Simulation summary

| Compound | Symmetry | Case | Theory | Remark | Result | expt. |
|---|---|---|---|---|---|---|
| Al8Te2Se3S3 | Cm | -2.25% biaxial strain in the (100) plane, other dimensions held | rev-vdW-DF2 | - | conduction-band effective mass 0.44 m_0 | - |
| BaCu$_2$As$_2$ | C2/m | - | RPBE | - | volume per atom 22.1 Å³ per atom | - |
| BiI$_3$ | C2/m | - | PBE+D3(BJ) | - | volume per atom 42.6 Å³ per atom | BiI3 (R-3): volume = 42.23 Å³/atom (diffraction) |
| Al2TeSe | R3m | - | revPBE+D3(BJ) | - | calculated E$_{gap}$ 0.91 eV | - |
| Zn$_4$GeSiO$_8$ | I$\bar{4}$ | - | DFT-PBE | - | lowest zone-centre optic mode frequency (negative when imaginary) 95.73 cm⁻¹ | - |
| Pb$_2$SbVO$_6$ | Amm2 | biaxially strained by +2.25% in the (100) plane | DFT-PBE | - | length of lattice vector a 7.590 angstrom; b 6.377 angstrom; mass per unit volume 5.643 g/cm³; mean nearest-neighbour (NN) spacing 1.939 angstrom; minimum distance from V to its nearest neighbors 1.701 angstrom; longest V–neighbour distance in the first coordination sphere 1.767 angstrom | - |
| rammelsbergite (NiAs2) | Pnnm | +0.8% biaxial strain in the (001) plane | MACE-MPA-0 (machine-learned potential) | - | E$_{strained}$ − E$_{unstrained}$ 0.914 meV per atom; mean in-plane normal stress in the tension-positive convention 1.081 GPa | - |
| Cd$_2$SnGeO$_6$ | R3 | - | revPBE | - | calculated E$_{gap}$ 0.66 eV | - |
| MnFePtNi | Pmmm | - | DFT-PBEsol | not the ground state | length of lattice vector a 3.626 angstrom; b 3.628 angstrom; cell parameter along the c axis 3.673 angstrom; mass per unit volume 12.53 g/cm³; mean nearest-neighbour (NN) spacing 2.565 angstrom; minimum distance from Fe to its nearest neighbors 2.565 angstrom | - |
| LaYAl$_2$O$_6$ | I$\bar{4}$2m | at 1.5 GPa | DFT-PBE | - | length of lattice vector a 5.304 angstrom; cell parameter along the c axis 7.588 angstrom; mass per unit volume 5.878 g/cm³; mean nearest-neighbour (NN) spacing 2.008 angstrom; mean distance between the yttrium site and the 4 closest atoms 2.345 angstrom | - |
| InGaPAs | P3m1 | - | PET-OMat-S+D3(BJ) (machine-learned potential) | - | volume per atom 24.3 Å³ per atom | - |
| Sc3SbSeTe5 | Cm | - | PET-OMAD-S (machine-learned potential) | - | volume per atom 28.7 Å³ per atom | - |